Calculated properties

ZrSn3S8 (R-3m), -3% uniaxial strain along [0001] | DFT-PBE | mean electron effective mass 0.30 electron masses
Se2 Si1 (Pa-3, No. 205) | PBE+D3(BJ) | volume 19.1 Å³ per atom [lab value: Se2 Si1 (Ibam): volume = 28.28 Å³/atom (diffraction)]
Al8 C3 Sn3 (C2/m, No. 12), under 5 GPa pressure | DFT-PBEsol | longest distance from Sn to its first shell of neighbours 3.207 Å | change in volume -5.641 %
CsRbPb2I6 (P4/mmm), at 6 GPa | DFT-PBEsol | change in volume -19.10 %
Ba1 Mn2 Sb2 (I4/mmm, No. 139), uniaxial ε_[110] = +2.4%, ε⊥ = 0 | DFT-PBE (remark: not the ground state) | net magnetic moment 1.51 μB per atom
ordered W0.5Mo0.5S1.25Se0.75 (Pm, No. 6), +1.2% uniaxial deformation along [100] | HSE06@PBE | theoretical band gap 1.23 eV
ordered Ba0.5Ca0.5CrO3 (P4/mmm, No. 123), -1% equibiaxial strain in (001) | DFT-PBE (remark: not the ground state) | theoretical band gap 0.00 eV
Mo1 N2 Zr1 (P-3m1, No. 164) | LAK | density of states within about 0.2 eV of the Fermi level 0.303 states/eV per atom
ordered PtNiGe0.5Si1.5 (P4mm, No. 99), -1% equibiaxial strain in (001) | PET-OMat-S (machine-learned potential) | volume 13.6 Å³ per atom
ordered Sn0.25Ge0.25Si0.5O2 (P1, No. 1), (001) plane strained biaxially by +1%, remaining dimensions unchanged | DFT-PBE | energy relative to the unstrained cell -0.040 meV/atom | mean in-plane stress, positive in tension 0.304 GPa
Mo1 N2 Ru1 (Pnnm, No. 58) | DFT-PBE (remark: doubtful: the cells may differ in a second way, such as a distortion that only some of them made, so their differences needn't come from the stated change) | density 9.391 g/cm³ | mean distance to the nearest neighbour 2.156 Å
TlGaTe2, sheet | DFT-PBE (remark: doubtful) | ionization potential 4.66 eV
ordered Sn0.5Si2.5Ge2C (Cm, No. 8) | DFT (LDA) | formation energy 0.25 eV per atom
Hf5O4N (R-3m) | DFT-r2SCAN | density 13.73 g/cm³ | mean distance to the nearest neighbour 2.268 Å | lattice constant a 3.015 Å | lattice constant c 44.72 Å | mean distance from the O site to its 6 nearest neighbours 2.325 Å
O3 Ti1 Y1 (Pm-3m, No. 221) | DFT-PBE | volume 11.7 Å³ per atom [lab value: O3 Ti1 Y1 (Pnma): volume = 11.55 Å³/atom (293 K, diffraction)]
omega-Hf | DFT-r2SCAN | density of states within about 0.2 eV of the Fermi level 0.744 states/eV per atom
monoclinic Li2ZrO3 (C2/c) | rigid-ion Morse (force field) | volume 10.1 Å³ per atom
Ba4 In1 Sc1 Se10 Y2 (Cm, No. 8) | DFT-PBEsol | mean electron effective mass 0.42 electron masses
Mo2 Te8 Ti1 W1 (Pm, No. 6), +4.5% equibiaxial strain in (010) | PBE+D3(BJ) | lattice constant a 6.702 Å | lattice constant b 3.356 Å | lattice constant c 13.70 Å | density 7.806 g/cm³ | mean distance to the nearest neighbour 2.742 Å | shortest distance from Ti to its first shell of neighbours 2.725 Å
CsCl-type IrAl | RPBE (remark: doubtful) | density of states within about 0.2 eV of the Fermi level 0.251 states/eV per atom
Nb1 O4 Ru1 (Cmmm, No. 65) | PET-OMat-S (machine-learned potential) | highest zone-centre vibration of the computed cell 643.3 cm⁻¹
ordered Cd0.5Zn0.5Te (P-4m2, No. 115), -1.2% equibiaxial strain in (110) | DFT-PBEsol | strain normal to the (110) plane 1.485 %
B8 BeSe | MACE-MPA-0 (machine-learned potential) | volume 14.7 Å³ per atom
HgMn5Se2Te4 (P3m1) | PET-OMat-S (machine-learned potential) | shear modulus (Hill average) 10.55 GPa | Young's modulus (Hill average) 28.77 GPa | elastic constant C11 48.85 GPa | elastic constant C12 28.62 GPa | elastic constant C13 26.64 GPa | elastic constant C33 53.11 GPa
Cd2 Te3 Zn1 (Imm2, No. 44) | DFT-r2SCAN | lowest optical phonon at the zone centre (negative if imaginary) 34.53 cm⁻¹
theta-TaN (P-6m2), +2.4% uniaxial strain along [1-100], other dimensions held | DFT-PBEsol | density of states within about 0.2 eV of the Fermi level 0.031 states/eV per atom | energy relative to the unstrained cell 12.18 meV/atom | uniaxial stress, positive in tension 15.12 GPa
Pd2AgLi (Fm-3m), on the lattice of Pd2AgCu | DFT-PBE (remark: doubtful) | density of states within about 0.2 eV of the Fermi level 0.347 states/eV per atom
coesite (SiO2) (C2/c) | DFT-PBEsol | volume 11.7 Å³ per atom [lab value: volume = 12.71 Å³/atom (diffraction)]
Bi3 In1 Tl2 (P-3m1, No. 164) | DFT-r2SCAN | density of states within about 0.2 eV of the Fermi level 0.501 states/eV per atom
N8 Si3 Zr3 (R3, No. 146) | DFT-PBEsol (remark: without LO-TO splitting) | highest zone-center phonon frequency 888 cm⁻¹
Al1 O7 Sc1 Si2 (C2, No. 5), +1.5% equibiaxial strain in (100) | GLLB-SC | mean electron effective mass 0.68 electron masses
ordered CdSe0.5Te0.5 (R3m, No. 160), (0001) plane strained biaxially by +2%, remaining dimensions unchanged | Stillinger-Weber (force field) | energy relative to the unstrained cell 8.479 meV/atom | mean in-plane stress, positive in tension 2.140 GPa